Simulation summary

[evGW0 from r²SCAN] spinel CdAl2O4 (Fd-3m): least direct gap by evGW0 = 5.72 eV
[evGW0 from r²SCAN] GeSb2Se4 (R-3m, #166): least direct gap by evGW0 = 0.51 eV
[evGW0 from r²SCAN] orthorhombic ZnGeN2 (Pna21): least direct gap by evGW0 = 3.72 eV [observed: band gap = 3.3 eV (approximate value)]
[evGW0 from r²SCAN] zinc-blende InAs (F-43m): least direct gap by evGW0 = 0.38 eV [observed: band gap = 0.36 eV]
[evGW0 from r²SCAN] Bi2W3O10(TeO3)2 (C2/c, #15): least direct gap by evGW0 = 4.81 eV
[evGW0 from r²SCAN] RuIn3 intermetallic (P4_2/mnm, #136): least direct gap by evGW0 = 0.90 eV
[evGW0 from r²SCAN] anatase (TiO2): least direct gap by evGW0 = 4.46 eV [observed: smallest direct gap = 3.5 eV (anatase)]
[evGW0 from r²SCAN] cristobalite-type BAsO4: least direct gap by evGW0 = 9.19 eV
[evGW0 from r²SCAN] Na2CdSiO4 (Pc, #7): least direct gap by evGW0 = 5.82 eV
[evGW0 from r²SCAN] hexagonal La2O3 (P-3m1): least direct gap by evGW0 = 6.25 eV [observed: La2O3 (C-form, Ia-3): optical gap = 5.6 eV (film, onset of strong absorption, UV absorption edge)]
[evGW0 from r²SCAN] CdZn4Te4Se (Imm2): least direct gap by evGW0 = 2.38 eV
[evGW0 from r²SCAN] Sr3GeN3 (R-3, #148): least direct gap by evGW0 = 1.28 eV
[evGW0 from r²SCAN] Li2BeGeO4 (I-4, #82): least direct gap by evGW0 = 8.32 eV
[evGW0 from r²SCAN] baddeleyite-type TaON: least direct gap by evGW0 = 3.31 eV [observed: smallest direct gap = 2.67 eV (powder, optical)]
[evGW0 from r²SCAN] scandium titanium oxide Sc2Ti2O7 (C2/m, #12): least direct gap by evGW0 = 6.58 eV
[evGW0 from r²SCAN] Ba3MgTa2O9 (P-3m1): least direct gap by evGW0 = 5.93 eV
[evGW0 from r²SCAN] rock-salt GaN (Fm-3m): least direct gap by evGW0 = 4.30 eV [observed: GaN (2H, P63mc): band gap = 3.44 eV (direct)]
[evGW0 from r²SCAN] chalcopyrite BeGeP2: least direct gap by evGW0 = 2.15 eV
[evGW0 from r²SCAN] cubic BaSnO3 (Pm-3m): least direct gap by evGW0 = 3.64 eV [observed: smallest direct gap = 3.5 eV (single crystal, onset of direct absorption, approximate, ellipsometry)]
[evGW0 from r²SCAN] cadmium beryllium telluride Cd3BeTe4 (P-43m, #215): least direct gap by evGW0 = 2.49 eV
[evGW0 from r²SCAN] Li4Ge2Si3O12 (R-3c, #167): least direct gap by evGW0 = 7.92 eV
[evGW0 from r²SCAN] Mg2Ga2SeS4 (P-3m1, #164): least direct gap by evGW0 = 2.21 eV
[evGW0 from r²SCAN] AlSbO4 (Cmmm, #65): least direct gap by evGW0 = 5.02 eV
[evGW0 from r²SCAN] ordered Cd0.75Zn0.25Se (P-43m, #215): least direct gap by evGW0 = 2.01 eV
[evGW0 from r²SCAN] rubidium platinum sulfide RbPt2S3 (R-3m, #166): least direct gap by evGW0 = 2.40 eV
[evGW0 from r²SCAN] calcium zinc phosphide CaZn2P2 (P-3m1, #164): least direct gap by evGW0 = 2.18 eV
[evGW0 from r²SCAN] ordered Ga0.5Al0.5N (P3m1, #156): least direct gap by evGW0 = 4.92 eV
[evGW0 from r²SCAN] calcium aluminum oxide CaAl2O4 (P2_1/m, #11): least direct gap by evGW0 = 8.56 eV
[evGW0 from r²SCAN] K4Ge2Si3O12 (R-3c, #167): least direct gap by evGW0 = 6.42 eV
[evGW0 from r²SCAN] magnesium tin nitride MgSnN2 (Pna2_1, #33): least direct gap by evGW0 = 2.68 eV [observed: MgSnN2 (alloy, Fm-3m): band gap = 2.3 eV]
[evGW0 from r²SCAN] orthorhombic perovskite ScAlO3: least direct gap by evGW0 = 8.36 eV
[evGW0 from r²SCAN] scheelite-type ScVO4: least direct gap by evGW0 = 4.55 eV [observed: ScVO4 (I41/amd): optical gap = 3.49 eV (77 K, lowest band of the luminescence excitation spectrum)]